First-principles data

Ga4AlSbAs4 (space group R3m) by DFT (PBE) -> volume 25.3 Å³/atom
RbCl (space group Fm-3m), on the lattice of KCl by DFT (r2SCAN) -> mean distance to the nearest neighbour 3.145 Å, mean distance from the Rb site to its 6 nearest neighbours 3.145 Å
ordered Na₀.₅Li₀.₅S (space group P6₃/mmc, No. 194) by SevenNet-l3i5 (machine-learned potential) -> lowest optical phonon at the zone centre (negative if imaginary) 43.07 cm⁻¹
AsInP2 (space group Cm) by DFT (PBE) -> density of states within about 0.4 eV of the Fermi level 0.108 states/eV per atom
Fe₅Co₄Pd (space group P4/mmm, No. 123), (001) plane strained biaxially by +2%, remaining dimensions unchanged by EAM (force field) (remark: doubtful: it relaxed to a cell whose proportions differ from the given one's by over 8%) -> energy relative to the unstrained cell 10.90 meV/atom, mean in-plane stress, positive in tension 7.143 GPa
Hf2TiSe6 (space group P-3m1), +0.8% biaxial strain in the (11-20) plane by DFT-LDA (remark: doubtful) -> density of states within about 0.2 eV of the Fermi level 0.171 states/eV per atom
Fe3Ge (space group Pm-3m), -1.5% uniaxial strain along [110] by DFT (PBEsol) -> volume 11.6 Å³/atom; vs measured: unstrained Fe3Ge (P63/mmc): volume 12.21 Å³/atom (diffraction)
Ta₂V₂Rh₃Pd₉ (space group P6̄m2, No. 187) by DFT (PBE) -> volume 15.0 Å³/atom
ZB InP, (001)-plane biaxial strain: +3% by DFT (PBE) -> theoretical band gap 0.36 eV; vs measured: unstrained InP (zinc blende, F-43m): band gap 1.34 eV (300 K)
AsI₃ (space group P6₃, No. 173) by rev-vdW-DF2 -> volume 38.9 Å³/atom; vs measured: AsI3 (R-3): volume 40.19 Å³/atom (diffraction)
Ir₃MnN (space group Pm3̄m, No. 221) by MS2 (remark: not the ground state; doubtful: it includes the strain energy of another functional's geometry) -> energy of formation 0.57 eV/atom
CuMnP (space group P4/nmm, No. 129), [100] axis strained uniaxially by -2.4% by MACE-MPA-0 (machine-learned potential) -> volume 11.6 Å³/atom
Ga2Al3Sb5 (space group Imm2), -0.75% biaxial strain in the (100) plane by PET-OMAD-S+D3(BJ) (machine-learned potential) -> volume 27.6 Å³/atom
TiWTaC₃ (space group P3m1, No. 156) by LDA (VWN) -> theoretical band gap 0.00 eV
BaSrTi2O6 (space group Amm2), -1% uniaxial strain along [100] by PET-MAD-S 1.6 (machine-learned potential) -> energy relative to the unstrained cell 0.931 meV/atom, uniaxial stress, positive in tension -2.393 GPa
zinc blende Si₀.₅Ge₀.₅, (110)-plane biaxial strain: +2.4% by DFT-LDA -> energy relative to the unstrained cell 14.19 meV/atom, mean in-plane stress, positive in tension 4.454 GPa
ordered Sc₀.₇₅In₀.₂₅N (space group P4/mmm, No. 123) by DFT (PBEsol) -> lattice constant a 3.187 Å, lattice constant c 9.077 Å, density 5.506 g/cm³, mean distance to the nearest neighbour 2.221 Å
CaHgZn₂S₄ (space group P3m1, No. 156) by HSE06@PBE -> theoretical smallest direct gap 1.860 eV
tetragonal BaTiO3 (space group P4mm), at 2.5 GPa by PET-OMat-S (machine-learned potential) -> volume 13.2 Å³/atom; vs measured: BaTiO3 (P4mm) at ambient pressure: volume 12.86 Å³/atom (diffraction)
ZnSnO₃ (space group C2/m, No. 12) by DFT (PBE) (remark: doubtful) -> hole mass (harmonic mean over directions) 2.870 m_e
Ba₂Cd₂BiAsF₂ (space group P4mm, No. 99), (001)-plane biaxial strain: +0.5% by DFT (PBE) -> mean electron mass 0.20 m_e
ordered Sn₀.₅Ge₀.₅S₂, freestanding sheet by PET-MAD-S 1.6 (machine-learned potential) -> mean in-plane Young's modulus of the sheet 71.06 N/m
Ge5SiN8 (space group I-4), +2.4% biaxial strain in the (001) plane by r²SCAN+D3(BJ) -> theoretical band gap 2.49 eV
Al5PAs2Sb2 (space group Cm), -2.4% uniaxial strain along [001] by DFT (r2SCAN) -> theoretical smallest direct gap 1.477 eV